DFT results

crystal; case; method; result; experiment
CaBe2Ge2-type ThNi2P2 (100) surface; film thickness 6.1 Å; PBEsol; workfunction 4.06 eV; -
HfMo2S6; freestanding sheet; PBE; density of electronic states g(E) within roughly 0.4 eV on either side of the Fermi level 0.453 states/eV per atom; -
CaF2-type cobalt disilicide; -; PBE; average volume per atom 12.8 A^3/atom; volume = 12.87 Å³/atom (diffraction)
CdCl2-type nickelous chloride; freestanding sheet, 1 ML; rev-vdW-DF2; electron affinity χ 5.68 eV; -